Computed values

[r2SCAN+U] K₁₃Fe₄O₁₇ (I4̄): V/N = 19 Å³/atom
[r2SCAN] K₂CS₃·2H₂O (P1): V/N = 17 Å³/atom
[r2SCAN+rVV10] hexagonal LaBr₃ (P6₃/m): V/N = 31 Å³/atom; vs expt.: volume = 30.98 Å³/atom (diffraction)
[HSEsol] LiBeSb (P63mc): V/N = 16 Å³/atom; vs expt.: volume = 16.78 Å³/atom (diffraction)
[r2SCAN] MnFeRuSb (F4̄3m): V/N = 14 Å³/atom
[r2SCAN+U+rVV10] Mn₃W₂Br₁₂ (C2/m): V/N = 29 Å³/atom
[r2SCAN] Ta₂Ni₃ (P4/mmm): V/N = 13 Å³/atom
[r2SCAN] Cs₂HgInBr₆ (Fm3̄m): V/N = 36 Å³/atom
[r2SCAN] Na₄IrO₅ (P1̄): V/N = 12 Å³/atom
[PBE] NaFeF₄ (P3̄): V/N = 13 Å³/atom; vs expt.: NaFeF4 (P21/c): volume = 12.99 Å³/atom (diffraction)
[r2SCAN] cubic Laves phase ZrNi₂: V/N = 14 Å³/atom; vs expt.: volume = 13.78 Å³/atom (diffraction)
[PBE] La4Pt3Ge2Te2 (Imm2): V/N = 26 Å³/atom
[r2SCAN+D4] Si₂H₆ICl (Cm): V/N = 18 Å³/atom
[r2SCAN+U] Na₂La₂V₃O₁₀ (I4/mmm): V/N = 12 Å³/atom
[PBE] Li6B7C5 (P-62m): V/N = 8 Å³/atom
[PBE] MgTaNbO₆ (P3): V/N = 12 Å³/atom
[r2SCAN+U] NaFeO₂ (P6₃mc): V/N = 11 Å³/atom; vs expt.: NaFeO2 (Pna21): volume = 13.60 Å³/atom (diffraction)
[r2SCAN+U] LiVPO₃F₄ (P1): V/N = 14 Å³/atom
[r2SCAN] Zr2AlB3 (P-3m1): V/N = 13 Å³/atom
[r2SCAN] NiInGaS4 (P3m1): V/N = 21 Å³/atom
[r2SCAN] NaMn2F5 (P-1): V/N = 13 Å³/atom
[r2SCAN] Ba₃CuPdO₅ (Cmmm): V/N = 18 Å³/atom
[PBEsol] Mn4Al3Si5 (P4mm): V/N = 12 Å³/atom
[r2SCAN+U] Rb2MnCl4 (I4/mmm): V/N = 30 Å³/atom; vs expt.: volume = 29.40 Å³/atom (diffraction)
[r2SCAN] KPO₃ (Pnma): V/N = 16 Å³/atom; vs expt.: volume = 17.11 Å³/atom (diffraction)
[r2SCAN] Ir₂CuSn₄P (I4̄2m): V/N = 26 Å³/atom
[r2SCANh] ScBN2 (I-42d): V/N = 9 Å³/atom
[r2SCAN+rVV10] Rb2Ba2V3F12 (R-3): V/N = 15 Å³/atom
[PBE] double perovskite NaCa₂IO₆: V/N = 13 Å³/atom
[PBE] Sr₂Sb₂Te (I4/mmm): V/N = 34 Å³/atom
[r2SCAN] Mg₃Pd (P6₃/mmc): V/N = 19 Å³/atom; vs expt.: Mg3Pd (P63cm): volume = 19.39 Å³/atom (293 K, diffraction)
[r2SCAN] NaBaSb (P6̄2m): V/N = 36 Å³/atom